Task: estimate the r²SCAN+rVV10 result for L12 Mn<sub>3</sub>Ge.
Answer: volume per atom 13 Å³ per atom

Q: What does PET-OMAD-S (machine-learned potential) give for molybdenum digermanide (P6<sub>2</sub>22) (+0.75% biaxial strain in the (0001) plane)?
A: The volume per atom is 15 Å³ per atom.
Experimentally, unstrained MoGe2 (Pnma) has a volume of 15.65 Å³/atom (diffraction).

Task: estimate the SevenNet-l3i5 (machine-learned potential) result for Tl<sub>4</sub>O<sub>5</sub>Te (I4/m).
Answer: c<sub>44</sub> 9.98 GPa, Poisson's ratio (Voigt–Reuss–Hill average) 0.263, polycrystalline longitudinal sound velocity 1.878 km/s, transverse wave speed c<sub>T</sub> in a polycrystalline solid 1.065 km/s and Debye temperature derived from elastic moduli 128.2 K

Task: estimate the PBEsol result for Nb<sub>2</sub>Mn (P-3m1).
Answer: density of states N(E) averaged over approximately E<sub>F</sub> ± 0.2 eV 0.749 states/eV per atom